Computed values

crystal & symmetry & case & theory & remark & result & experimental value \\
\hline
Tl2SrXeS2 & R-3m & start: r²SCAN & G0W0 from r2SCAN & - & lowest direct QP gap from one-shot GW starting from r2SCAN 3.61 eV; r2SCAN-based G0W0 direct–fundamental gap difference 0.09 eV & - \\
Al2O3: α-Al2O3 with 1 O and 4 H added, in charge state +2, structure 4dca7e & - & - & r²SCAN & - & E − E_start -2.40 eV & - \\
silver homoepitaxy on the (100) surface with −2% lattice strain, a growth temperature of 190 K and a growth rate of 0.001 ML/s & - & - & VASP (PBE) & - & activation barrier for downward interlayer transport 0.560 eV; log₁₀ of the surface density of islands in 1/cm² 12.85; exposed seed fraction at a nominal coverage of 1 ML 30.5 %; fraction of atoms intermixed into the seed by exchange 0.0 % & - \\
NbZrSb & I4/mmm, tetragonal & - & r²SCAN & - & net magnetic moment μ 0.00 μB per atom & - \\
Rb2Zn2O3 & P21/c & - & HSE06 & - & calculated smallest direct gap 3.10 eV & - \\
Fe2Gd2I & P-6m2, hexagonal & face: (0 0 1) & PET-OMat, on slabs that it relaxed and DFT didn't & - & weighted surface energy of the Wulff shape (slabs relaxed by MLIP only) 0.29 J/m2; A_hkl/A_total of the dominant {hkl} form in the Wulff construction (MLIP-only slab relaxation) 52 %; flatness of the Wulff construction from ML-relaxed slabs without DFT relaxation 1.8; elongation ratio of the Wulff construction (ML-potential-relaxed slabs, no DFT relaxation) 1; Wulff shape sphericity from slabs relaxed only with a machine-learned potential 0.84; Wulff-shape A_{001}/A_total (MLFF-only slab relaxation) 48 % & - \\
InAs incorporating 47% GaAs and 10^18.5 magnesium atoms per cm³, grown at 850 °C with anion share 0.6 under a hydrogen pressure of 10^−1 bar and subsequently heat-treated at 400 °C & - & - & VASP (PBEsol with hybrid band edges) & - & log10 of the hole concentration in cm⁻³ 18.49; decimal logarithm of the compensation charge density in cm⁻³ 16.53; common logarithm of the solubility per cubic centimeter 19.34; dopant chemical potential relative to saturation -0.273 eV & - \\
MgLa2BaO5 & I4/mcm, tetragonal & ion: Cu, by: interstitial, directions: 1 & r2SCAN (on a learned potential's structures, which DFT didn't relax again where its forces were small, with any size correction from that potential's own relaxations) & - & Cu interstitial migration barrier 1.80 eV & - \\
CsPd2P2 & I4/mmm & (001) surface, another cut & GGA-PBE & - & surface energy per unit area 0.45 J/m2 & - \\
BaSbSe2F & P-1 & - & r2SCAN+rVV10 & - & atomic volume 27.1 Å³ per atom & volume 26.88 Å³/atom (293 K, diffraction) \\
rock-salt thorium monocarbide & Fm-3m, cubic & - & GGA-PBE & - & density 10.59 g/cm3; cohesion energy 7.35 eV per atom; electronic density of states at the Fermi level N(E_F) 0.50 per eV per atom & density 10.67 g/cm³ (NaCl type, x-ray), cohesive energy 1435 kJ/mol (heats of formation) \\
GaSb with Cd impurities at 10^20.05 cm⁻³, grown at 700 °C under conditions corresponding to 0.9 on a scale from anion-poor (0) to anion-rich (1) & - & - & VASP (PBEsol with hybrid band edges) & - & log10 of the hole concentration in cm⁻³ 20.05; acceptor ionization energy 0.0118 eV; common logarithm of the solubility per cubic centimeter 20.02; dopant chemical potential relative to saturation 0.0168 eV & - \\
GaRhCl6 & Pnn2 & no spin & r²SCAN & - & density 3.66 g/cm3; cohesion energy 3.04 eV per atom & - \\
Au2MgI4 & I41/a, tetragonal & - & HSE06 & - & calculated smallest direct gap 3.02 eV & - \\
Y5IrPt2As2 & Cmcm & - & r2SCAN+rVV10 & - & E_f -1.38 eV per atom & - \\
LaCo2GeSi & I4mm & - & r²SCAN & - & net magnetic moment μ 0.00 μB per atom & - \\
(112) IrMgP surface & Pnma, orthorhombic & - & PET-MAD & - & transition-state energy for H2O dissociation (MLIP energies and geometries) -0.47 eV; machine learning force field (MLFF) energy of nondissociative H2O adsorption at MLFF-relaxed geometries -0.99 eV; E_ads(dissociated H2O, adjacent fragments, MLIP//MLIP) -1.50 eV & - \\
SiH3NHCH3 at 300 °C & - & - & B3LYP-D3(BJ) & - & transition-structure energy on the oxide substrate 0.35 eV; reaction energy on oxide -0.63 eV & - \\
(210) ScCaGe2 surface & P21/m, monoclinic & - & r²SCAN & - & surface energy per unit area 0.80 J/m2 & - \\
SrAl4 & I4/mmm & (101) surface & r2SCAN+rVV10 & - & surface energy per unit area 1.03 J/m2 & - \\
SiGe:Ga (10% Ge, N_Ga = 10^19.45 cm⁻³, T_growth = 425 °C) & - & - & our DFT code (r2SCAN) & an upper limit & decimal logarithm of the compensation charge density in cm⁻³ 12 & - \\
Si: the Si(001) surface with 2 As and 4 H added, structure c9eaf5 & - & - & r²SCAN & - & E − E_start -2.77 eV & - \\
Pd3Bi2Se2 & C2/m & - & r²SCAN & - & atomic volume 22.3 Å³ per atom & - \\
K2NiF6 (potassium hexafluoronickelate(IV)) & Fm-3m, cubic & - & PET-MAD corrected by r2SCAN+U, by classical dynamics & an upper limit & log₁₀ D*_F (800 K, perfect crystal, MD with DFT-corrected potential, value or upper limit) -8.50 cm²/s; logarithm of the fluorine ion conductivity (or its upper limit) in the pristine crystal at 800 K -3.54 log₁₀ of S/cm & - \\